{"formula": "ZnBe2N2", "sg": "P2/m", "xc": "r2SCAN", "volume per atom [Å^3/atom]": 8.2}
{"formula": "Mn2FeSbO6", "sg": "R3", "xc": "r2SCAN", "maximum magnetic moment on an individual atom [Bohr magnetons]": 4.07, "Js [T]": 0.52, "ferromagnetic stabilization energy relative to the lowest competing magnetic order [meV per magnetic atom]": -175, "experimental value": "Mn2FeSbO6 (ilmenite-type, Fe/Sb disordered, R-3): saturation moment per atom 0.435 μB (ceramic, 10 K, SQUID magnetometry)"}